First-principles data

With AM05, we obtain for triclinic LaNiCu2 (001) (P-1) (6.0 Å thick layer) a density of states N(E) averaged over approximately E_F ± 0.2 eV of 0.876 states/eV per atom.

Calculations on trigonal Pt3Ni4Ge4 (P3m1) with MS-PBEl yield a density of states N(E) averaged over approximately E_F ± 0.4 eV of 0.453 states/eV per atom.

Calculations on tetragonal CoIn2 (101) (I4/mcm) (10.5 Å thick layer) with DFT-HSE06 (remark: doubtful: it includes the strain energy of another functional's geometry) yield a surface energy σ of 0.86 J/m^2.

Calculations on a neutral Ti-on-Te antisite in Na2TiTeO6 (R-3) (40-atom cell) with r²SCAN+rVV10 (remark: doubtful) yield a net spin magnetic moment per cell of 2 μB.

With DFT-r2SCAN, we obtain for Ba2PtSi (Amm2) a calculated VBM–CBM gap of 0.00 eV.

With DFT-PBEsol, we obtain for a Mg substitutional on Au in monoclinic K4AuCuAs2 (C2/m) (substitution level 1/4) (remark: doubtful) a net spin magnetic moment per cell of 0.500 μB and a largest atomic spin magnetic moment of 0.035 μB.

With HISS, we obtain for hexagonal KCuTe (11-20) (P-6m2) (11.0 Å thick layer) (remark: doubtful: it includes the strain energy of another functional's geometry) a surface energy σ of 0.36 J/m^2.

With r²SCAN+rVV10, we obtain for tetragonal CaZr4Zn5 (101) (P4/mmm) (9.9 Å thick layer) a surface energy σ of 1.91 J/m^2.

Calculations on Tl substituting for Hg in Ag2HgGeTe4 (I-4) (1 in 4) with DFT-r2SCAN yield a cell parameter a of 6.439 Å, a cell parameter along the c axis of 12.65 Å, a mean distance between the dopant and its 4 nearest neighbours of 2.966 Å and a volume change per atom of 1.347 %.

Calculations on Sb substituting for Te (6-fold site) in La2Te3MoO12 (Pnma) (1 in 12) with AM05 (remark: doubtful: differences from other cells or methods may come from unequal k-meshes, smearings or other settings) yield a largest atomic spin magnetic moment of 0.242 μB.

With DFT-r2SCAN, we obtain for monoclinic Sc4FeTe (001) (C2/c) (10.1 Å thick layer) a workfunction of 3.27 eV.

Calculations on rhombohedral V6Mo (R-3) with MACE-MPA-0 (machine-learned potential) yield a lowest zone-center optical phonon frequency (negative if imaginary) of 157.6 cm-1.

With DFT-r2SCAN, we obtain for tetragonal In3Te (P4/mmm) an enthalpy of formation of -0.09 eV/atom.

Calculations on a neutral Cu vacancy (site 3 of 3) in tetragonal Sr2Cu4AsSb3 (P-4m2) (simulation box of 30 atoms) with HSEsol yield a density of states N(E) averaged over approximately E_F ± 0.4 eV of 0.285 states/eV per atom.

Calculations on tetragonal LuPb2 (101) (I4/mmm) (10.9 Å thick layer) with DFT-HSE06 (remark: doubtful) yield a density of states N(E) averaged over approximately E_F ± 0.2 eV of 0.668 states/eV per atom.

With DFT-HSE06, we obtain for a P substitutional on Se in tetragonal Cu2PdGeSe4 (I-42m) (substitution level 1/16) (remark: doubtful: the cells may differ in a second way, such as a distortion that only some of them made, so their differences needn't come from the stated change) a substitutional energy of 0.52 eV.

In the lab, Zr3O (R-3c) shows a volume of 17.83 Å³/atom (diffraction). Calculations on hexagonal Zr3O (P6322) with SG4 yield an atomic volume of 17.5 A^3/atom.

Calculations on neutral vanadium on the W site in rhombohedral Zr2V3W (R-3m) (simulation box of 24 atoms) with r²SCAN-L yield a density of states N(E) averaged over approximately E_F ± 0.4 eV of 1.606 states/eV per atom.

Calculations on TaW6 (R-3) with PET-MAD-S 1.6 (machine-learned potential) yield an enthalpy of formation of -0.03 eV/atom.

Calculations on monoclinic YGaCl4 (C2/m) with r²SCAN+rVV10 yield an atomic volume of 28.6 A^3/atom.

With MACE-MPA-0+D3(BJ) (machine-learned potential), we obtain for an Y substitutional on Mo in 2H-molybdenum(IV) selenide (substitution level 1/8) a substitutional energy of -0.17 eV.

Experimentally, MoO3 (Pnma) has a band gap of 2.9 eV (crystalline). With HSE12, we obtain for beta′-molybdic oxide a calculated maximum bandgap in the neighbourhood of the Fermi energy of 3.209 eV and a calculated highest occupied to lowest unoccupied eigenvalue gap of 3.209 eV.

With DFT (LDA), we obtain for rhombohedral TiMoC2 (R-3m) a density of states N(E) averaged over approximately E_F ± 0.2 eV of 0.338 states/eV per atom and a Fermi-surface average of v_F of 5.199 10⁵ m/s.

With DFT-r2SCAN, we obtain for a neutral P vacancy (site 1 of 6) in triclinic InAl3B2P6 (P1) (24-atom simulation cell, with respect to the elemental phases) a ΔE_f of 3.84 eV.

Calculations on tetragonal Ti2NbMn3 (P4/mmm) with DFT-PBEsol yield a density of states N(E) averaged over approximately E_F ± 0.4 eV of 0.959 states/eV per atom, a DOS spin polarization near E_F of -2.20 % and a largest atomic spin magnetic moment of 0.100 μB.

With r²SCAN+SOC, we obtain for a neutral La-on-Pd antisite (site 2 of 3) in La2Pd4Zn3In (P-4m2) (30-atom cell, from the pure elements) (remark: doubtful: the cell's symmetry or starting geometry may have kept it from a lower structure) a ΔE_f of 2.05 eV.

With BEEF-vdW, we obtain for Sc3HfN4 (Cmmm) a density of states N(E) averaged over approximately E_F ± 0.4 eV of 0.166 states/eV per atom.

Calculations on hexagonal Sc2Se (P63/mmc) with rVV10 yield a density of states N(E) averaged over approximately E_F ± 0.4 eV of 1.339 states/eV per atom.

Experiment gives AuSn4 (Aea2) a volume of 24.84 Å³/atom (diffraction). Calculations on eta-AuSn4 (Ccce) with DFT-r2SCAN yield an atomic volume of 25.5 A^3/atom.

Calculations on trigonal ScCoZn (P31m) with DFT (LDA) yield a density of states N(E) averaged over approximately E_F ± 0.4 eV of 0.752 states/eV per atom.

With HSEsol, we obtain for a thin film exposing the (10-10) face of ruthenium monoboride (RuB) (roughly 12 Å in thickness, outermost B sites occupied by Ga) a density of states N(E) averaged over approximately E_F ± 0.2 eV of 0.279 states/eV per atom.

With DFT-r2SCAN, we obtain for triclinic WTiMo2Se7S (P1) (middle impurity pair) (remark: doubtful: it includes the strain energy of another functional's geometry) an energy change ΔE on forming the pair from isolated defects of 0.068 eV.